DFT results

We ran PBEsol on Na2CuAsSe4 in I-42m and found that its volume is 26.1 Å³ per atom.
When Cs2RbGaF6 in Fm-3m is calculated with r2SCAN, the volume is 19.2 Å³ per atom.
When BeZn2Se3 in P3m1 (at 1 GPa) is calculated with CHGNet 0.3.0 (machine-learned potential), the volume is 21.0 Å³ per atom.
When ordered Ta0.5Nb1.5CAs in P3m1 is calculated with PET-OMat-S (machine-learned potential), the volume is 14.6 Å³ per atom.
We ran PBEsol on CuHg2GaTeS3 in P1 and found that its volume is 23.5 Å³ per atom.
When MgAg2SiTe4 in I-4 is calculated with PET-OMat-S (machine-learned potential), the volume is 32.0 Å³ per atom.
We ran r2SCAN on ordered Ti4FeZn0.5Cd0.5 in I4/mmm and found that its volume is 15.6 Å³ per atom.
We ran LDA on Y2RuP in Amm2 and found that its volume is 19.7 Å³ per atom.
When BaMgIn3 in I-4m2 (-1% equibiaxial strain in (001)) is calculated with HSE06, the volume is 29.2 Å³ per atom.
Experimentally, unstrained BaZrF6 (Cmme) has a volume of 15.02 Å³/atom (293 K, diffraction). When BaZrF6 in Cmme (-1.5% equibiaxial strain in (001)) is calculated with mBEEF, the volume is 15.1 Å³ per atom.
When LuAu2Si2 in I4/mmm is calculated with LDA, the volume is 17.4 Å³ per atom.
When WMoIrPt in Pmmm is calculated with PBEsol, the volume is 14.8 Å³ per atom.
When Sr3Zn2P4 in C2/m is calculated with HSE06, the volume is 23.0 Å³ per atom.
When SrPt2Cd3 in P6/mmm is calculated with HSE06, the volume is 22.3 Å³ per atom.
We ran r2SCAN on Sc3AuO6 in P-1 and found that its volume is 11.5 Å³ per atom.
We ran TM on TaTiRu3Co3 in P4mm and found that its volume is 12.9 Å³ per atom.
When LaHf2Ga2 in I4/mmm is calculated with PET-OMat-S (machine-learned potential), the volume is 23.4 Å³ per atom.
When ordered CdSe0.5Te0.5 in I-42d is calculated with HSE06, the volume is 32.0 Å³ per atom.
When Pb3SnTe4 in Cmmm is calculated with PET-MAD-S 1.6 (machine-learned potential), the volume is 34.5 Å³ per atom.
Measurements on SrCuSF (P4/nmm) find a volume of 16.94 Å³/atom (diffraction). When SrCuSF in P4/nmm is calculated with LDA, the volume is 15.6 Å³ per atom.
We ran PBEsol on ZnIn4As4S in R3m and found that its volume is 26.6 Å³ per atom.
When Zr3IrAu2Zn3 in P-62m is calculated with r2SCAN, the volume is 17.5 Å³ per atom.
When SrHfO3 in R-3 (+2% equibiaxial strain in (0001)) is calculated with PET-OMAD-S (machine-learned potential), the volume is 14.8 Å³ per atom.
We ran HSE06 on Au3P2 in P-4m2 and found that its volume is 18.1 Å³ per atom.